Simulation summary

Crystal	Symmetry	Case	Method	Volume [Å^3/atom]	observed
orthorhombic InVO₄	-	+2% biaxial strain parallel to (001)	PET-MAD-S 1.6 (machine-learned potential)	13.9	unstrained InVO4 (Cmcm): volume = 13.53 Å³/atom (diffraction)
AgCd2AlS4	C2	-	HSE06 hybrid DFT	23.4	-